{"compound": "La1 Li1 O7 Sb2", "space_group": "I-4m2", "system": "biaxial ε_∥ = -3%, (001) plane", "method": "LDA", "theoretical direct gap E_g,dir [eV]": 0.626}
{"compound": "ordered Sc0.8Al0.2N", "space_group": "Immm", "system": "biaxial ε_∥ = +1.6%, (010) plane", "method": "PBEsol", "longest N bond length in the first coordination shell [Å]": 2.280, "out-of-plane strain normal to (010) [%]": -0.903}
{"compound": "K2WO4 (dipotassium tungstate)", "space_group": "C2/m", "method": "PET-OMAD-S (machine-learned potential)", "volume per atom [A^3/atom]": 18.2, "experimental value": "volume = 18.36 Å³/atom (diffraction)"}
{"compound": "Ru-Ni-Cu compound RuNiCu", "space_group": "I4mm", "system": "uniaxially strained by +1% along [100]", "method": "PBE", "volume per atom [A^3/atom]": 12.4}
{"compound": "B2 CoGa", "space_group": "Pm-3m", "system": "biaxial ε_∥ = -3%, (001) plane", "method": "PBEsol", "remark": "doubtful: differences from other cells or methods may come from unequal k-meshes, smearings or other settings; without LO-TO splitting", "top zone-centre optical mode [1/cm]": 260}
{"compound": "ordered GeS0.25Se0.75", "space_group": "Pm", "method": "GLLB-SC", "electron effective mass [mₑ]": 0.26}
{"compound": "Bi2 Na3 P1 S6", "space_group": "P-3m1", "method": "PBE", "D_calc [g/cm3]": 4.341, "mean nearest-neighbour (NN) spacing [Å]": 2.790, "length of lattice vector a [Å]": 3.932, "cell length c [Å]": 20.29, "average of the 6 shortest interatomic distances from the Na site [Å]": 2.920}
{"compound": "zinc-blende tin carbide", "method": "PET-OMAD-S+D3(BJ) (machine-learned potential)", "remark": "without LO-TO splitting", "top zone-centre optical mode [1/cm]": 569}